DFT results

Calculations on CAtN (space group R3m, no. 160) with rVV10 yield a volume of 26 Å³/atom.
With PBEsol, we obtain for NiPt2AgAl4 (space group Pmmm, no. 47) a volume of 14 Å³/atom.
In experiments on unstrained Li2Si3O7 (Pbcm), the volume is 11.95 Å³/atom (298 K, diffraction). With r²SCAN, we obtain for Li2Si3O7 (space group Pbcm) (+1.6% uniaxial strain along [100]) a volume of 12 Å³/atom.
Calculations on Ta4IrMg3 (space group Pmmm, no. 47) with PBEsol (remark: doubtful: it relaxed to a cell whose proportions differ from the given one's by over 8%) yield a volume of 17 Å³/atom.
With PBEsol, we obtain for ordered SnSe0.75S0.25 (space group C2, no. 5) a volume of 26 Å³/atom.
Calculations on C8H7SbS2 (space group P2_1, no. 4) with rVV10 yield a volume of 13 Å³/atom.
With r²SCAN, we obtain for MgSiAsP (space group C2) (I212121 order) a volume of 22 Å³/atom.
Measurements on Cs2CeCl6 (P-3m1) find a volume of 32.48 Å³/atom (diffraction). Calculations on Cs2CeCl6 (space group P-3m1, no. 164) with SG4 yield a volume of 33 Å³/atom.
Measurements on InTaO4 (P2/c) find a volume of 11.98 Å³/atom (diffraction). With PBEsol, we obtain for monoclinic InTaO4 a volume of 12 Å³/atom.
With HSE06, we obtain for LuFeGe2 (space group Cmcm, no. 63) a volume of 17 Å³/atom.
Calculations on Y2Au5P2 (space group P4/mmm) with PET-OMat-S (machine-learned potential) yield a volume of 20 Å³/atom.
Calculations on Cs2LiTiCl6 (space group P-3m1, no. 164) with SevenNet-0 (machine-learned potential) yield a volume of 29 Å³/atom.
Calculations on Sr5N2SeS (space group Cm) with HSE06 yield a volume of 26 Å³/atom.
With r²SCAN, we obtain for La2SbTe (space group Imma, no. 74) a volume of 35 Å³/atom.
Experimentally, C4H3F2N (Pbca) has a volume of 10.40 Å³/atom (120 K, diffraction). With LDA, we obtain for C4H3F2N (space group Pbca) a volume of 9 Å³/atom.
Calculations on Nb2Fe3Co (space group P6_3/mmc, no. 194) (at a pressure of 12 GPa) with PBEsol yield a volume of 12 Å³/atom.
Calculations on MgRh4ZnGa2 (space group I-4m2) with r²SCAN yield a volume of 14 Å³/atom.
Calculations on TaSi3C4 (space group Amm2, no. 38) (at a pressure of 12 GPa) with r²SCAN yield a volume of 11 Å³/atom.
Calculations on CuSn2Sb3 (space group Cm, no. 8) ((001)-plane biaxial strain: -1%) with PET-OMat-S (machine-learned potential) yield a volume of 32 Å³/atom.
Calculations on Fe4Co5 (space group I4/mmm) with HSE12s yield a volume of 12 Å³/atom.
With MACE-MPA-0 (machine-learned potential), we obtain for Ca2RuCoSn4 (space group Amm2, no. 38) ((001)-plane biaxial strain: +0.5%) a volume of 22 Å³/atom.
Calculations on SrCu3Al2 (space group P6/mmm, no. 191) with PBEsol+D3(BJ) yield a volume of 16 Å³/atom.
Calculations on Zn6S3SeTe2 (space group Cm, no. 8) with PET-MAD-S 1.6 (machine-learned potential) yield a volume of 23 Å³/atom.
In the lab, C18H16S2 (P21/c) at ambient pressure shows a volume of 10.58 Å³/atom (300 K, diffraction). Calculations on C18H16S2 (space group P2_1/c, no. 14) (at a pressure of 1.5 GPa) with HSE06+D3(BJ) yield a volume of 9 Å³/atom.